Simulation summary

| formula | space group | system | expt. | method | result |
|---|---|---|---|---|---|
| K6OSI2 | Fm-3m | - | - | DFT-PBEsol | calculated minimum direct energy gap 1.342 eV |
| Bi3InS6 | R3m, #160 | +1.5% biaxial strain in the (0001) plane | - | HSE06+D3(BJ) | calculated minimum direct energy gap 1.170 eV; strain energy E_s 3.860 meV atom⁻¹; average in-plane normal stress (+ tensile, − compressive) 1.708 GPa |
| MgZnO2 | R3m, #160 | at 5 GPa | MgZnO2 (alloy, P63mc): band gap = 4.5 eV (film) | WC | calculated minimum direct energy gap 1.804 eV |
| PbBrI | P21/m, #11 | +2% biaxial strain in the (100) plane | - | DFT-HSE06 | calculated minimum direct energy gap 3.172 eV |